Calculations on Sb2S3 (space group No. 166) (-2.4% biaxial strain in the (0001) plane) with PBE+D3(BJ) yield a strain normal to the (0001) plane of 2.398 %.

Calculations on WS3 (space group No. 221) with r2SCAN meta-GGA yield a density of states within about 0.2 eV of the Fermi level of 0.590 states/eV per atom and a mean Fermi velocity of 5.558 10⁵ m/s.

Calculations on LiZnPS4 (space group I-4) with PET-MAD-S 1.6 (machine-learned potential) yield a volume of 21.4 Å³/atom. Experiment gives LiZnPS4 (I-4) a volume of 20.96 Å³/atom (diffraction).

Calculations on TiWSi2 (space group No. 25) with DFT-LDA yield a lowest optical phonon at the zone centre (negative if imaginary) of 177.0 cm⁻¹.

With r2SCAN meta-GGA, we obtain for cubic CsSnBr3 (space group No. 221) a hole mass (harmonic mean over directions) of 0.058 m_e.

With MACE-MPA-0 (machine-learned potential), we obtain for AuPdIn8 (space group No. 21) a formation energy of -0.17 eV/atom.

Calculations on YBi2O4Cl (space group No. 123) (+2.25% biaxial strain in the (110) plane) with PBE0@PBE yield a calculated smallest direct gap of 3.515 eV.

With DFT (PBE), we obtain for a 2D form of ZrSSe (on the lattice of SnSSe) an ionization energy of 6.06 eV.

With rev-vdW-DF2, we obtain for ordered W0.25Mo0.75Te2 (space group No. 25) (+1.6% biaxial strain in the (010) plane) a lattice constant a of 3.591 Å, a lattice constant b of 13.96 Å, a lattice constant c of 6.222 Å, a density of 7.947 g/cm³, a mean distance to the nearest neighbour of 2.743 Å and a shortest distance from Mo to its first shell of neighbours of 2.742 Å.

With GFN1-xTB (tight binding), we obtain for GeSi13 (space group R3m) (-1% biaxial strain in the (0001) plane) a mean electron effective mass of 0.34 m_e.

With DFT (PBEsol), we obtain for a 2D form of MnBiSbTe4 a net magnetic moment of 0.71 μB/atom.

With PBE+D3(BJ), we obtain for trigonal Te (space group No. 154) a lattice constant a of 4.315 Å, a lattice constant c of 5.973 Å, a density of 6.600 g/cm³, a mean distance to the nearest neighbour of 2.915 Å, a shortest distance from Te to its first shell of neighbours of 2.915 Å and a longest distance from Te to its first shell of neighbours of 2.915 Å. In experiments on it, a = 4.456, c = 5.927 Å (hexagonal A8, 293 K) and the density is 6.24 g/cm³ (hexagonal (trigonal symmetry), 298 K).